Computed values

* H3BO3 (boric acid) (space group P-1): r2SCAN+rVV10 mass density 1.70 g/cm^3, energy above the lowest-energy combination of other phases -11 meV per atom, atomisation energy per atom 4.76 eV/atom [experimental value: H3BO3 (sassolite, P-1): density = 1.5 g/cm³ (calculated from unit cell)]
* PbCu2O2 (space group C2/c): DFT-r2SCAN mean atomic volume 15 Å³ per atom [experimental value: volume = 15.08 Å³/atom (diffraction)]
* Mg2Ir5CuB2 (space group P4/mbm): r2SCAN, from the optical spectrum Drude plasma frequency 4.97 eV
* LuAgTe2 (space group P-421m): DFT-HSE06 calculated bandgap energy 1.4 eV